When HfMn2Zn3 intermetallic (P4/mmm, tetragonal) is calculated with r2SCAN meta-GGA (remark: not the ground state), the net magnetic moment μ is 1.23 μ_B/atom.
When Li8SnSiO8 (Amm2, orthorhombic) is calculated with DFT-LDA (remark: doubtful), the harmonic mean of the directional hole effective masses is 5.602 m_0.
We ran r2SCAN meta-GGA on RhBiSe (P213) and found that its V/N is 21.3 Å^3/atom.
We ran rVV10 on C32H26N2O4 (P-1, triclinic) and found that its a-axis length is 4.478 angstrom, its lattice parameter b is 8.981 angstrom, its c is 14.22 angstrom, its crystal density is 1.510 g/cc and its mean nearest-neighbor separation is 1.181 angstrom.
We ran PET-OMat-S (machine-learned potential) on Ir3Fe3Cu2 intermetallic (Cmmm, orthorhombic) (-3.6% biaxial strain in the (001) plane) and found that its V/N is 12.5 Å^3/atom.
When C8H20Cu2I2N4S4 (P-1, triclinic) (+0.75% biaxial strain in the (010) plane) is calculated with r2SCAN+D3(BJ), the calculated smallest valence-to-conduction band gap at the same k-point is 2.217 eV.
We ran PET-MAD-S 1.6 (machine-learned potential) on PbGe3Si14C2 (Pm, monoclinic) (+2% biaxial strain in the (100) plane, other dimensions held) and found that its elastic strain energy is 10.38 meV/atom and its average in-plane stress (tensile positive) is 4.004 GPa.
When potassium uranium copper sulfide (KUCuS3) (Cmcm, orthorhombic) (+1.5% uniaxial strain along [001]) is calculated with AM05, the calculated energy gap is 0.00 eV.
When Ir8Fe intermetallic (I4/mmm, tetragonal) is calculated with r2SCAN meta-GGA, the crystal density is 20.98 g/cc, the mean nearest-neighbor separation is 2.695 angstrom, the a-axis length is 8.119 angstrom, the c is 3.827 angstrom and the Fe-site bond length averaged over the 12 nearest neighbours is 2.698 angstrom.
We ran PET-OMat-S (machine-learned potential) on SnMn2SeS2 (C2/m, monoclinic) (remark: not the ground state) and found that its V/N is 19.5 Å^3/atom.
When SnPbMg2Se2Te2 (P3m1, trigonal) (-3% biaxial strain in the (0001) plane) is calculated with HSE06 hybrid DFT, the calculated smallest valence-to-conduction band gap at the same k-point is 2.187 eV, the optical transition energy (median) is 4.616 eV, the elastic strain energy is 13.38 meV/atom and the average in-plane stress (tensile positive) is -2.332 GPa.
When manganese gallium germanide (Mn16GaGe) (C2/m, monoclinic) is calculated with DFT (PBEsol), the K0 is 266 GPa.
When Ti2CoAl2 (R3m) is calculated with SevenNet-0 (machine-learned potential), the wavenumber of the lowest-lying optical phonon at the Brillouin zone centre (negative if imaginary) is 57.41 cm⁻¹.
When Sr2NiPdS4 (C2/m) (on the lattice of Sr2NiPdSe4) is calculated with DFT (PBEsol) (remark: doubtful: the gap is so narrow that the bands may be inverted), the conduction-band effective mass is 0.78 m_0.
When TaNb2W4Cr intermetallic (R-3m, rhombohedral) is calculated with DFT (PBEsol), the C33 is 397.1 GPa, the C44 is 117.6 GPa, the polycrystalline Poisson's ratio ν (Hill average) is 0.324, the longitudinal wave velocity of the polycrystalline aggregate is 5.138 km s⁻¹, the isotropic aggregate VS is 2.624 km s⁻¹ and the θD^el is 348.9 K.
We ran LDA (VWN) on orthorhombic HgO (+1.5% uniaxial strain along [100], other dimensions held) and found that its calculated energy gap is 1.03 eV. Measurements on unstrained HgO (Pnma) find a band gap of 2.19 eV (photoconductivity).
When Hf4Mo intermetallic (R-3m, rhombohedral) is calculated with PET-OMat-S (machine-learned potential), the wavenumber of the lowest-lying optical phonon at the Brillouin zone centre (negative if imaginary) is 68.67 cm⁻¹.
We ran HSE12s on W2Co3PtNi2 intermetallic (Pmm2, orthorhombic) and found that its density of states within about 0.2 eV of the Fermi energy is 0.409 states/eV per atom.
When Pt5Pd3 (R-3m) is calculated with SevenNet-0 (machine-learned potential) (remark: without LO-TO splitting), the highest optical phonon frequency at Γ is 170 cm⁻¹.
We ran DFT (PBEsol) on BaSrAu3 (Amm2) (at 6 GPa) and found that its density of states within about 0.2 eV of the Fermi energy is 0.452 states/eV per atom.
When SrRh2Ga2 intermetallic (Fddd, orthorhombic) is calculated with r2SCAN meta-GGA, the V/N is 20.4 Å^3/atom.
When Os2Rh5Cu (I4/mmm) is calculated with PET-OMat-S (machine-learned potential), the VRH shear modulus G is 129.3 GPa, the Young's modulus (Voigt–Reuss–Hill average) is 331.6 GPa, the C11 is 461.9 GPa, the C12 is 111.4 GPa, the C13 is 183.7 GPa and the C33 is 397.9 GPa.
We ran r2SCAN meta-GGA on CoRu2Cu intermetallic (P4/mmm, tetragonal) and found that its longitudinal wave velocity of the polycrystalline aggregate is 5.442 km s⁻¹, its isotropic aggregate VS is 2.848 km s⁻¹ and its θD^el is 408.4 K.
When ZrPd8 intermetallic (I4/mmm, tetragonal) (at 8 GPa) is calculated with GFN1-xTB (tight binding), the V/N is 15.7 Å^3/atom.
We ran RPA@PBEsol on B2 CoFe (Pm-3m, cubic) (remark: doubtful: it includes the strain energy of another functional's geometry) and found that its ΔEf is -0.12 eV per atom.
When CsMg3ZnPAs2 (Pmm2, orthorhombic) is calculated with r2SCAN+rVV10, the absorption edge at α = 10 μm⁻¹ is 2.635 eV, the power reflection coefficient at 589 nm is 27.32 %, the n at 589 nm is 3.184, the k at 589 nm is 0.131, the n at 193 nm is 1.160 and the k at 193 nm is 2.114.
When Cs2N2F (C2/m, monoclinic) is calculated with PET-MAD-S 1.6 (machine-learned potential), the V/N is 25.6 Å^3/atom.
We ran r2SCAN meta-GGA on ruthenium palladium platinum silicide (RuPd4PtSi3) (Amm2, orthorhombic) and found that its θD^el is 342.3 K.
When Ga5Sb3S (P63/mcm) is calculated with PET-OMAD-S (machine-learned potential), the ΔEf is 0.01 eV per atom.
When C18Br6 (Fdd2, orthorhombic) (at 3 GPa) is calculated with vdW-DF2, the V/N is 17.6 Å^3/atom. As measured, C18Br6 (Fdd2) at ambient pressure has a volume of 19.28 Å³/atom (150 K, diffraction).
We ran rVV10 on C10H22Cl4Se2Sn (C2/c, monoclinic) (remark: doubtful) and found that its conduction-band effective mass is 7.36 m_0.
We ran WC on MgHgSn2As4 (I-4) and found that its C44 is 28.88 GPa, its polycrystalline Poisson's ratio ν (Hill average) is 0.327, its longitudinal wave velocity of the polycrystalline aggregate is 3.795 km s⁻¹, its isotropic aggregate VS is 1.924 km s⁻¹ and its θD^el is 210.2 K.